Calculated properties

compound & space group & system & functional & remark & result & experiment \\
\hline
Au2GeSe3 & Cmc21 & - & PET-MAD-S 1.6 (machine-learned potential) & doubtful: it relaxed to a cell whose proportions differ from the given one's by over 8%; without LO-TO splitting & highest optical phonon frequency at Γ 278 1/cm & - \\
tetragonal ordered SrPd2As1.5Sb0.5 & P-4m2 & - & r2SCAN+SOC & - & V/N 21 Å^3/atom & - \\
TiP-type HfAs & P63/mmc & - & OFR2 & - & DOS near E_F (about ±0.2 eV) 0.289 states/eV per atom & - \\
triclinic C9H5N & P-1 & at 1.5 GPa & HSE06+D3(BJ) & - & theoretical E_g^dir 3.917 eV & - \\
monoclinic strontium dioxide & C2/c & shear strain of +1.5% between the [010] and [001] directions & DFT (PBEsol) & doubtful: the differences between the cells may be largely numerical noise or rounding & hole effective mass (harmonic mean over directions) 1.641 m₀ & - \\
rhombohedral Ca2AuO2I & R-3m & - & HSE06+BSE & - & binding energy E_b of the lowest-energy direct exciton 0.747 eV; 589 nm reflectivity 16.91 %; n at 589 nm 2.397 & - \\
orthorhombic CaMgZn2Se4 & Amm2 & - & vdW-DF3-opt1 & - & theoretical E_gap 1.6 eV & - \\
monoclinic cobalt phosphoselenide & P21/c & - & hybrid DFT (HSE06) & - & E_form -0.5 eV per atom & - \\
rhombohedral ordered Cd0.25Hg0.75S0.5Te0.5 & R3m & +1% [1-100] uniaxial strain & MACE-MPA-0 (machine-learned potential) & - & V/N 32 Å^3/atom & - \\
trigonal FeCu3C6N6 & P-31m & - & hybrid DFT (HSE06) & - & maximum local spin moment 0.929 μ_B & - \\
orthorhombic MgPt2 & Pnma & - & DFT (PBEsol) & - & DOS near E_F (about ±0.4 eV) 0.444 states/eV per atom; VRH shear modulus G 77.85 GPa; Young's modulus (Voigt–Reuss–Hill average) 204.2 GPa; Hill-averaged Poisson ratio 0.311; longitudinal wave velocity of the polycrystalline aggregate 4.336 km/s; transverse wave speed c_T in a polycrystalline solid 2.269 km/s & - \\
trigonal SrGaSiH & P3m1 & +2.4% (10-10) biaxial strain, out-of-plane dimension fixed & hybrid DFT (HSE06) & doubtful: two programs disagree under PBEsol & hole effective mass (harmonic mean over directions) 0.202 m₀ & - \\
tetragonal Ba2In7Sn & P-4m2 & - & optPBE-vdW & - & V/N 32 Å^3/atom & - \\
tetragonal TaGeBi & P4/nmm & - & DFT (PBEsol) & - & E_form 0.0 eV per atom & - \\
brannerite-type zinc metavanadate & C2/m & - & DFT-LDA & - & theoretical E_g^dir 2.169 eV & smallest direct gap 2.6 eV (powder, diffuse reflectance) \\
tetragonal Al4PNSb2 & I-42m & - & SCAN & - & DOS near E_F (about ±0.4 eV) 0.107 states/eV per atom & - \\
hexagonal Cu6InSn & P-6m2 & - & hybrid DFT (HSE06) & - & K_0 108 GPa & - \\
orthorhombic Ni5In2 & Cccm & (001) biaxial strain, ε = +3% & r2SCAN+rVV10 & - & DOS near E_F (about ±0.4 eV) 1.000 states/eV per atom; E_strain 18.76 meV per atom; mean in-plane stress σ_∥ (positive = tensile) 7.431 GPa & - \\
trigonal Cd5MgSe4Te2 & P3m1 & - & hybrid DFT (HSE06) & - & theoretical E_g^dir 1.065 eV & - \\
rhombohedral BaGa2In2O7 & R32 & - & hybrid DFT (HSE06) & - & theoretical E_gap 3.2 eV & - \\
rhombohedral ordered Zn0.6Hg0.4S0.2Te0.8 & R3m & - & HISS & - & V/N 29 Å^3/atom & - \\
tetragonal ordered Ba1.5Sr0.5Ti2O5 & I4/mmm & - & MACE-MPA-0 (machine-learned potential) & - & elastic modulus C44 52.09 GPa; Hill-averaged Poisson ratio 0.276; longitudinal wave velocity of the polycrystalline aggregate 6.046 km/s; transverse wave speed c_T in a polycrystalline solid 3.363 km/s; elastic Debye temperature θ_D 454.7 K & - \\
orthorhombic YPtAlGe & Cmcm & - & DFT (PBEsol) & - & theoretical E_gap 0.0 eV & - \\
tetragonal K2CaH4 & I4/mmm & - & PET-MAD-S 1.6+D3(BJ) (machine-learned potential) & - & VRH shear modulus G 16.92 GPa; Young's modulus (Voigt–Reuss–Hill average) 39.74 GPa; elastic modulus C11 50.79 GPa; elastic modulus C12 3.75 GPa; elastic modulus C13 7.62 GPa; elastic modulus C33 43.73 GPa & - \\
trigonal germanium carbide & P3m1 & (0001) biaxial strain, ε = -3% & DFT-LDA & - & theoretical E_gap 0.0 eV & - \\
orthorhombic TiSiGe & Fdd2 & - & DFT (PBEsol) & - & V/N 15 Å^3/atom & - \\
orthorhombic ordered Ta1.5Nb0.5WRu & Pmm2 & - & optB88-vdW & - & DOS near E_F (about ±0.2 eV) 0.460 states/eV per atom & - \\
Zr4S5Se2Te & P3m1 & at 6 GPa & r2SCAN+D3(BJ) & - & a 3.556 Å; unit cell dimension c 23.54 Å; calculated density 5.221 g/cm^3; mean nearest-neighbour distance 2.601 Å; min. Se–1NN distance 2.652 Å; maximum first-shell bond length around selenium 2.655 Å & - \\
MnPtNiGa & F-43m & at 8 GPa & DFT (PBEsol) & - & net magnetic moment μ 1.0 μ_B/atom & - \\
orthorhombic ordered Cs2PdTe1.5Se0.5 & Cmc21 & ordered, space group Cm, 50% unlike pairs & hybrid DFT (HSE06) & - & theoretical E_gap 1.8 eV & - \\
monoclinic ordered HfSi1.25Ge0.75 & Cm & - & revTPSS & - & DOS near E_F (about ±0.4 eV) 0.305 states/eV per atom & - \\
Si2N2O & Cmc21 & +2.4% shear strain between [100] and [010] & PBEsol0 & - & theoretical E_g^dir 7.236 eV & - \\